Q: What does r2SCAN give for monoclinic Zn$_2$Al$_3$GaTe$_8$ in #5?
A: The density is 4.984 g/cm³, the mean distance to the nearest neighbour is 2.640 Å, the lattice constant a is 8.536 Å, the lattice constant b is 11.90 Å, the lattice constant c is 8.542 Å and the β of the conventional cell is 90.02 °.

Task: estimate the r²SCAN+D3(BJ) result for P in Pa-3 (at 3 GPa).
Answer: density 3.757 g/cm³, mean distance to the nearest neighbour 2.392 Å, shortest distance from P to its first shell of neighbours 2.392 Å, longest distance from P to its first shell of neighbours 2.392 Å and change in volume -60.90 %
Experimentally, P (phase not stated) at ambient pressure has a density of 1.82 g/cm³ (300 K).

Q: What does PBEsol give for Pd3Al in Pm-3m?
A: The density is 10.09 g/cm³, the mean distance to the nearest neighbour is 2.721 Å, the lattice constant a is 3.849 Å and the mean distance from the Pd site to its 12 nearest neighbours is 2.721 Å.

Task: estimate the HSE06 result for trigonal RbFeO$_6$I in #149 (P = 10 GPa).
Answer: density 4.996 g/cm³, mean distance to the nearest neighbour 1.941 Å, shortest distance from Fe to its first shell of neighbours 1.852 Å, longest distance from Fe to its first shell of neighbours 1.852 Å and change in volume -13.12 %

Q: What does r2SCAN give for AlMnSb2O8 in Cmmm?
A: The density is 5.841 g/cm³, the mean distance to the nearest neighbour is 1.941 Å, the lattice constant a is 6.357 Å, the lattice constant b is 6.749 Å, the lattice constant c is 6.009 Å and the mean distance from the Al site to its 6 nearest neighbours is 1.938 Å.

Task: estimate the PBEsol result for orthorhombic FePdB$_2$ in #74.
Answer: density 8.569 g/cm³, mean distance to the nearest neighbour 1.991 Å, lattice constant a 2.990 Å, lattice constant b 3.162 Å, lattice constant c 15.08 Å and mean distance from the Pd site to its 7 nearest neighbours 2.271 Å

Q: What does HSE06 give for tetragonal KGaSiS$_4$ in #82 (ordered I$\bar{4}$ structure with 33% unlike-atom pairs)?
A: The density is 2.399 g/cm³, the mean distance to the nearest neighbour is 2.278 Å, the lattice constant a is 6.544 Å and the lattice constant c is 25.72 Å.

Q: What does PBEsol give for cubic ScAgIn$_2$ in #225?
A: The density is 7.745 g/cm³, the mean distance to the nearest neighbour is 2.986 Å, the lattice constant a is 6.896 Å and the mean distance from the In site to its 8 nearest neighbours is 2.986 Å.

Q: What does r2SCAN give for rhombohedral NiGaSi$_2$O$_6$ in #146 (ordered R3 structure with 50% unlike-atom pairs)?
A: The density is 4.574 g/cm³, the mean distance to the nearest neighbour is 1.786 Å, the lattice constant a is 4.760 Å and the lattice constant c is 31.15 Å.

Task: estimate the HSE06+D3 result for cubic carbon disulfide (CS$_2$) in #205 (-1.6% (001) biaxial strain).
Answer: density 1.397 g/cm³, mean distance to the nearest neighbour 1.543 Å, shortest distance from S to its first shell of neighbours 1.543 Å, longest distance from S to its first shell of neighbours 1.543 Å and strain normal to the (001) plane 1.557 %
Measurements on unstrained CS2 (Cmce) find a density of 1.554 g/cm³.

Task: estimate the r2SCAN result for Pd6NiAl in P4/mmm.
Answer: density 10.57 g/cm³, mean distance to the nearest neighbour 2.717 Å, lattice constant a 5.443 Å, lattice constant c 3.840 Å and mean distance from the Al site to its 12 nearest neighbours 2.720 Å

Q: What does r2SCAN give for Mg2HfGa in P4/mmm?
A: The density is 6.474 g/cm³, the mean distance to the nearest neighbour is 2.922 Å, the lattice constant a is 4.133 Å, the lattice constant c is 4.458 Å and the mean distance from the Ga site to its 12 nearest neighbours is 3.000 Å.

Q: What does HSE06 give for Pb2STe in Cm?
A: The density is 7.786 g/cm³, the mean distance to the nearest neighbour is 2.979 Å, the lattice constant a is 15.38 Å, the lattice constant b is 8.815 Å, the lattice constant c is 7.647 Å and the β of the conventional cell is 109.1 °.

Task: estimate the r2SCAN result for orthorhombic Ti$_2$AuAg in #25.
Answer: density 9.779 g/cm³, mean distance to the nearest neighbour 2.849 Å, lattice constant a 2.960 Å, lattice constant b 4.626 Å, lattice constant c 4.968 Å and shortest distance from Au to another atom 2.848 Å

Q: What does r²SCAN+D3(BJ) give for orthorhombic In$_3$B$_3$N$_4$As$_2$ in #38?
A: The density is 4.890 g/cm³, the mean distance to the nearest neighbour is 1.730 Å, the lattice constant a is 5.739 Å, the lattice constant b is 2.832 Å, the lattice constant c is 24.35 Å and the mean distance from the In site to its first shell of neighbours is 2.103 Å.

Q: What does r2SCAN give for Rb2ReCl6 in Fm-3m?
A: The density is 3.758 g/cm³, the mean distance to the nearest neighbour is 2.631 Å, the lattice constant a is 10.02 Å and the mean distance from the Rb site to its 12 nearest neighbours is 3.547 Å.
In the lab, it shows a = 9.868 Å (5 K, powder X-ray diffraction).

Task: estimate the r2SCAN result for monoclinic ZnHgV$_2$O$_7$ in #12 (ordered C2 structure with 67% unlike-atom pairs).
Answer: density 5.443 g/cm³, mean distance to the nearest neighbour 1.786 Å, lattice constant a 10.71 Å, lattice constant b 8.732 Å, lattice constant c 6.917 Å and β of the conventional cell 115.1 °

Task: estimate the r2SCAN result for fcc copper (uniaxial [001] strain of -1.5%).
Answer: density 9.218 g/cm³, mean distance to the nearest neighbour 2.521 Å, shortest distance from Cu to its first shell of neighbours 2.521 Å, longest distance from Cu to its first shell of neighbours 2.548 Å and mean transverse strain 0.634 %
Experiment gives unstrained Cu (fcc, Fm-3m) a density of 8.9 g/cm³.

Q: What does PBEsol give for ZnGa2Po4 in Aem2?
A: The density is 7.634 g/cm³, the mean distance to the nearest neighbour is 2.722 Å, the lattice constant a is 8.653 Å, the lattice constant b is 8.623 Å and the lattice constant c is 12.14 Å.

Q: What does r2SCAN give for RuTiTaO6 in P42nm?
A: The density is 7.119 g/cm³, the mean distance to the nearest neighbour is 1.972 Å, the lattice constant a is 4.723 Å, the lattice constant c is 8.907 Å and the mean distance from the Ru site to its 6 nearest neighbours is 2.048 Å.

Task: estimate the r²SCAN+rVV10 result for orthorhombic LiHgBi in #63.
Answer: density 9.884 g/cm³, mean distance to the nearest neighbour 2.928 Å, lattice constant a 3.161 Å, lattice constant b 19.13 Å, lattice constant c 4.628 Å and mean distance from the Hg site to its 10 nearest neighbours 2.971 Å

Q: What does PBEsol give for triclinic NaSeO$_4$ in #2?
A: The density is 3.192 g/cm³, the mean distance to the nearest neighbour is 1.729 Å, the lattice constant a is 5.042 Å, the lattice constant b is 5.814 Å, the lattice constant c is 6.304 Å and the mean distance from the Na site to its 6 nearest neighbours is 2.436 Å.

Task: estimate the r2SCAN result for Zr5Cr in Cmmm (remark: doubtful: the cells may be in different spin or electronic states, so their differences needn't come from the stated change).
Answer: density 6.412 g/cm³, mean distance to the nearest neighbour 2.935 Å, lattice constant c 3.536 Å and mean distance from the Zr site to its first shell of neighbours 3.232 Å

Task: estimate the r2SCAN result for CoAuSn2 in P-3m1.
Answer: density 10.62 g/cm³, mean distance to the nearest neighbour 2.618 Å, lattice constant a 4.090 Å, lattice constant c 5.328 Å and mean distance from the Au site to its 8 nearest neighbours 2.792 Å